## CdBa₂Sb₂ (space group #36)
HSE06 hybrid DFT results
theoretical Eg^dir: 1.05 eV

## ZrBr (space group #156)
DFT (PBE) results
average volume per atom: 27.9 Å³ per atom
measured: ZrBr (R-3m): volume 24.86 Å³/atom (diffraction)

## NiO₃H₃ (space group #146)
r2SCAN+U+rVV10 results
crystallographic density Dx: 3.80 g/cm³
formation energy ΔEcp relative to the most competing phases: 36 meV atom⁻¹

## Heusler Ni2MnGe (space group Fm-3m)
the calculation of magnetocrystalline anisotropy (cubic symmetry alone, to second order) results
magnetocrystalline anisotropy energy density K calculated with PBE: 0.00 MJ/m³
MCA energy per magnetic site calculated with the PBE functional: 0.000 meV
μ₀H_K within GGA-PBE: 0.0 T
dimensionless magnetic hardness κ from DFT-PBE: 0.00
PBE-calculated bound on the magnetic energy product BH: 0 kJ/m³

## TcBr4 (space group P2/c)
r2SCAN+rVV10 results
enthalpy of formation: -0.57 eV/atom

## KInBr4 (space group Pnna)
r2SCAN+rVV10 results
enthalpy of formation: -1.34 eV/atom

## Rb2MnSe2 (space group Ibam)
DFT (PBE) results
enthalpy of formation: -0.96 eV/atom

## Pt₂Ir₂Ta₃Sc (space group #47)
DFT (PBE) results
enthalpy of formation: -0.64 eV/atom

## Tl₂MnP₂O₁₀H₂ (space group #14)
r2SCAN+U results
crystallographic density Dx: 5.57 g/cm³
formation energy ΔEcp relative to the most competing phases: 30 meV atom⁻¹

## hollandite TiO₂ (space group #87)
r2SCANh results
net magnetic moment μ: 0.00 μB/atom

## VCrO₂ (space group #13)
r2SCAN+U results
enthalpy of formation: -1.91 eV/atom

## BiPbO₂Br (space group #123)
r2SCAN+rVV10 results
formation energy ΔEcp relative to the most competing phases: 17 meV atom⁻¹

## CaCo4O5 (space group Pna21)
r2SCAN+U results
largest atom-resolved magnetic moment: 2.47 μ_B
saturation magnetization: 0.00 T
lowest energy among non-FM spin configurations, referenced to FM: -43 meV per magnetic atom

## Ti3N3IBr2 (space group Pmmn)
r2SCAN+rVV10 results
enthalpy of formation: -1.56 eV/atom

## CuV4S8 (space group F-43m)
DFT (PBEsol) results
enthalpy of formation: -0.89 eV/atom

## Al₆CeLi₃ (space group #191)
DFT (PBE) results
enthalpy of formation: -0.12 eV/atom

## chalcopyrite AgInS2 (space group I-42d)
HSE06 hybrid DFT results
theoretical band gap: 1.47 eV
measured: band gap 1.87 eV (tetragonal chalcopyrite)

## Mg₅(OH)₁₀·18H₂O (space group #1)
r2SCAN+rVV10 results
crystallographic density Dx: 1.70 g/cm³
formation energy ΔEcp relative to the most competing phases: 33 meV atom⁻¹
cohesive energy: 3.79 eV/atom

## C₂₀Sb₃O₂F₅ (space group #1)
a learned potential, on a structure that the potential relaxed and DFT didn't results
equilibrium volume V0 from ML force field relaxation only (no DFT relaxation): 12.71 Å³ per atom
MLFF formation energy E_form of the MLFF-optimised structure without DFT re-optimisation: -0.667 eV/atom
energy relative to competing phases from a machine-learning potential, on a geometry optimized with the potential but not with DFT: 42 meV atom⁻¹

## LiAgF4 (space group I4/mcm)
r2SCAN+rVV10 results
net magnetic moment μ: 0.00 μB/atom

## Cs₂Po (space group #62)
r2SCAN+rVV10 results
enthalpy of formation: -1.14 eV/atom

## MoB (space group #187)
DFT (PBE) results
crystallographic density Dx: 7.76 g/cm³
formation energy ΔEcp relative to the most competing phases: 572 meV atom⁻¹
cohesive energy: 6.22 eV/atom
density of states at the Fermi energy: 0.89 per eV per atom
measured: MoB (phase not stated): density 8.8 g/cm³ (tetragonal)

## Cr₃GdGe₂ (space group #191)
r2SCAN meta-GGA results
net magnetic moment μ: 0.00 μB/atom

## VTa₂O₃ (space group #123)
DFT (PBE) results
enthalpy of formation: -1.96 eV/atom